Task: estimate the DFT (LDA) result for P$_{Ga}^{×}$ (site 5 of 8) in ordered GaP$_{0.375}$As$_{0.625}$ (#160) (48-atom simulation cell, with respect to the elemental phases) (remark: doubtful: it includes the strain energy of another functional's geometry).
Answer: formation energy 2.5 eV

Task: estimate the hybrid DFT (HSE06) result for the (010) surface of TaW3 (Immm) (4.5 Å film).
Answer: E$_{vac}$ − E$_F$ 4.7 eV

Task: estimate the hybrid DFT (HSE06) result for Sc$_2$ZrPd$_3$ (#123).
Answer: D(E) averaged from about 0.4 eV below to about 0.4 eV above E$_F$ 0.682 states/eV per atom

Task: estimate the OFR2 result for Sr$_{Bi}^{×}$ in Sr$_2$Sc$_2$Bi$_2$S (#139) (35-atom host supercell).
Answer: D(E) averaged from about 0.4 eV below to about 0.4 eV above E$_F$ 0.980 states/eV per atom

Q: What does r2SCAN+SOC give for C$_{Ge}$ (site 1 of 3) in ordered Ge$_{0.75}$Si$_{0.25}$ (#51) (on 1 of 24 sublattice sites)?
A: The theoretical energy of the lowest unoccupied state relative to the highest occupied state is 0.081 eV.

Task: estimate the WC result for Zn$_{Sc}^{×}$ in ScZn$_2$Ge (#123) (32-atom host supercell).
Answer: D(E) averaged from about 0.4 eV below to about 0.4 eV above E$_F$ 0.345 states/eV per atom

Task: estimate the DFT (PBEsol) result for the (11$\bar{2}$0) face of HgGeS (#156) (8.9 Å thick film).
Answer: ionization potential (IP) 4.9 eV

Task: estimate the PET-OMat-S (machine-learned potential) result for Nb8Cu3NiAl12 (R-3m).
Answer: formation energy -0.4 eV/atom

Q: What does optB88-vdW give for Sc$_{Ca}$ (next to 4 Ca and 12 Pt) in Ca$_3$Pt$_8$In (#8) (on 1 of 9 sublattice sites)?
A: The D(E) averaged from about 0.4 eV below to about 0.4 eV above E$_F$ is 0.501 states/eV per atom.

Task: estimate the DFT (r2SCAN) result for the (100) surface of FeCoPtNi (I-4m2) (7.3 Å film).
Answer: E$_{vac}$ − E$_F$ 4.6 eV

Task: estimate the DFT (r2SCAN) result for the (110) face of La$_2$PdAl$_2$ (#12) (8.4 Å thick film).
Answer: D(E) averaged from about 0.2 eV below to about 0.2 eV above E$_F$ 0.750 states/eV per atom

Q: What does r2SCAN+SOC give for the (110) surface of Ta2Mo3 (P4/mmm) (9.0 Å film) (remark: doubtful)?
A: The D(E) averaged from about 0.2 eV below to about 0.2 eV above E$_F$ is 0.672 states/eV per atom.

Q: What does DFT (r2SCAN) give for the (100) face of VW$_8$ (#139) (18.8 Å thick film)?
A: The D(E) averaged from about 0.2 eV below to about 0.2 eV above E$_F$ is 0.577 states/eV per atom.

Q: What does HISS give for the (010) face of Pd$_{13}$Ni$_2$ (#2) (12.6 Å thick film)?
A: The D(E) averaged from about 0.2 eV below to about 0.2 eV above E$_F$ is 0.264 states/eV per atom, the spin polarization ratio near the Fermi energy is -30.77 % and the largest on-site spin moment is 1.611 μB.

Task: estimate the DFT (r2SCAN) result for a neutral Se interstitial in Cd5Zn3Se2Te6 (R3m) (48-atom cell).
Answer: theoretical widest band gap in the vicinity of the Fermi level 0.799 eV and theoretical energy of the lowest unoccupied state relative to the highest occupied state 0.799 eV

Task: estimate the DFT (r2SCAN) result for BeAg2SiS4 (I-4).
Answer: length of lattice vector a 5.628 Å and lattice parameter c 9.650 Å

Q: What does HISS give for Ag2InGaTe4 (I-42m)?
A: The theoretical E$_g$^dir is 0.901 eV.
As measured, AgGa0.5In0.5Te2 (alloy, I-42d) has a band gap of 1.12 eV (film, 295 K, optical absorption edge).

Task: estimate the DFT (PBEsol) result for the (001) face of Ti$_5$Ir$_6$Zn (#71) (18.5 Å thick film).
Answer: theoretical electronic band gap 0.0 eV

Q: What does r2SCAN+SOC give for the (110) face of L10 CoNi (3.4 Å thick film)?
A: The D(E) averaged from about 0.2 eV below to about 0.2 eV above E$_F$ is 0.876 states/eV per atom, the largest on-site spin moment is 2.031 μB and the magnitude of the largest atomic orbital magnetic moment is 0.079 μB.

Task: estimate the GLLB-SC result for TaNbO5 (Cm).
Answer: reciprocal of the direction-averaged inverse hole effective mass 1.354 m_e

Task: estimate the DFT (r2SCAN) result for Y$_3$RhPd$_2$In$_2$Sn (#38).
Answer: D(E) averaged from about 0.2 eV below to about 0.2 eV above E$_F$ 0.644 states/eV per atom

Task: estimate the hybrid DFT (HSE06) result for the (110) face of Rb$_2$Te$_5$ (#12) (20.2 Å thick film).
Answer: theoretical electronic band gap 1.3 eV

Task: estimate the r2SCAN+rVV10 result for Cd$_{Ga}$ (site 1 of 3) in In$_2$Ga$_5$Sb$_7$ (#119) (on 1 of 10 sublattice sites).
Answer: theoretical energy of the lowest unoccupied state relative to the highest occupied state 0.000 eV

Task: estimate the HSE12s+SOC result for BaAu$_2$GaGe (#129).
Answer: theoretical electronic band gap 0.0 eV